According to TM, Ta3MoSi2 (Fmm2) has a density of electronic states g(E) within roughly 0.2 eV on either side of the Fermi level of 0.773 states/eV per atom. At the vdW-DF level, Sr2CoB2O6 (C2/m) (+3% biaxial strain in the (001) plane) shows a magnetization M of 0.27 μB per atom. According to BEEF-vdW, C₁₂H₁₂Br₂Cl₂AuN₂ (P1̄, triclinic) has a density of electronic states g(E) within roughly 0.4 eV on either side of the Fermi level of 0.091 states/eV per atom. According to HSE06+D3, C₄O₂Se₄ (P2₁/c, monoclinic) (+0.75% (010) biaxial strain) has an electron effective mass of 2.34 m_0. In experiments on InP (F-43m), the volume is 25.41 Å³/atom (diffraction). At the DFT (PBEsol) level, rock-salt InP (Fm-3m) shows a V/N of 20.3 Å3/atom. At the DSH level, C₂H₈N₄O₃ (P2₁/c, monoclinic) shows a calculated E_g (direct) of 9.470 eV. At the DFT (PBEsol) level, BaGdS2 (R-3m) (-2.4% biaxial strain in the (0001) plane) shows a density of electronic states g(E) within roughly 0.2 eV on either side of the Fermi level of 0.659 states/eV per atom, an average electron speed at the Fermi level of 3.405 10⁵ m/s, a spin polarization ratio near the Fermi energy of -51.61 %, a highest spin moment of any atom of 6.725 μ_B, a ΔE vs. the undeformed cell of 9.215 meV per atom and an average in-plane normal stress (+ tensile, − compressive) of -2.466 GPa. According to SCAN, TiVNbN₃ (P3m1, trigonal) has a V/N of 9.6 Å3/atom.